crystal, space group, case, method, remark, result, measured
FeCo2Sn3, Pmma, -, r2SCAN, -, volume per atom 17.5 Å^3/atom, -
(001)-oriented AlTiN2 surface, No. 123, -, r2SCAN, -, γ_surf 1.45 J/m², -
Co10Ge3O16, No. 166, -, r²SCAN+U, -, volume per atom 10.2 Å^3/atom, "volume 10.18 Å³/atom (295 K, diffraction)"
Th4NiGe8, No. 25, -, r2SCAN, -, total magnetic moment per atom 0.00 Bohr magnetons per atom, -
LiCdSb, No. 186, -, r2SCAN, -, volume per atom 24.6 Å^3/atom, -
(111)-oriented Li2TlBi surface, No. 225, -, r2SCAN, -, ionization potential (IP) 3.65 eV, -
Tl2MoF6, No. 164, -, r²SCAN+U, the magnetic order is undecided, total magnetic moment per atom 0.22 Bohr magnetons per atom, -
Fe3Pd8, No. 12, -, r2SCAN, -, calculated band gap 0.00 eV, -
(11-23)-oriented V8Ga surface, No. 148, -, r2SCAN, -, γ_surf 2.48 J/m², -
osmium sesquisilicide, No. 116, -, GW (G0W0@r²SCAN), -, calculated band gap 1.07 eV, "Os2Si3 (orthorhombic, Pbcn): band gap 2.3 eV"
Mg15HgIn4, P4/mmm, (115) surface, r2SCAN, -, vacuum work function 3.85 eV, -
(20-21)-oriented Tc3Co surface, No. 194, -, r2SCAN, -, γ_surf 3.01 J/m², -
Dy3Co2Si3, No. 63, -, r2SCAN, -, density ρ 7.91 g/cc; energy above the convex hull of competing phases 29 meV atom⁻¹; N(EF) 0.32 per eV per atom, -
U2AsN2, No. 164, -, r2SCAN, -, bulk modulus K 132 GPa, -
Sc5Se2, C2/c, (310) surface, r2SCAN, -, γ_surf 1.04 J/m², -
Ga2Si2O7, No. 14, -, G0W0 with the Bethe-Salpeter equation (from r²SCAN), -, lowest direct exciton energy (G0W0+BSE) 6.64 eV; calculated exciton binding energy included in the optical gap 0.56 eV, -
K2P, No. 166, -, r2SCAN, -, volume per atom 31.0 Å^3/atom, -
BiMnVO5, P21/c, -, r²SCAN+U, -, bulk modulus K 70 GPa, -
BaSe3, P-421m, -, G0W0@HSE06, -, smallest direct quasiparticle gap from G0W0 on top of HSE06 2.57 eV; minimum direct gap minus fundamental gap (G0W0 on HSE06) 0.09 eV, "smallest direct gap 1.7 eV (powder, optical absorption edge)"
La2Ni4AlSi3, P-4m2, "(104) surface, no spin", r2SCAN, -, γ_surf 1.50 J/m², -
zirconium orthogermanate, No. 88, -, "a learned potential, quasi-harmonic to first order, on a structure that the potential relaxed and DFT didn't", -, "MLIP-predicted CLTE at T = 300 K, averaged over the three axes 4.3 10⁻⁶/K; average coefficient of linear thermal expansion between 300 and 1000 K from a machine-learned interatomic potential 5.6 10⁻⁶/K; average Grüneisen parameter at 300 K from a machine-learning potential 1.08; αV KT (300 K, ML potential) 3.02 MPa/K; MLIP-predicted coefficient of thermal expansion αa at 300 K 3.3 10⁻⁶/K; linear thermal expansivity parallel to b at T = 300 K (machine-learned force field) 3.3 10⁻⁶/K", -
Fe3Ga3Si2, No. 2, -, r2SCAN, -, formation enthalpy -0.04 eV atom⁻¹, -
Rb2Na4Co2O5, No. 136, -, r²SCAN+rVV10, -, formation enthalpy -1.41 eV atom⁻¹, -
CrB-type niobium monoboride, -, -, r2SCAN, -, density ρ 7.54 g/cc; energy above the convex hull of competing phases -49 meV atom⁻¹; cohesive energy 7.16 eV atom⁻¹; N(EF) 0.23 per eV per atom, density 7.5 g/cm³ (theoretical (X-ray) density)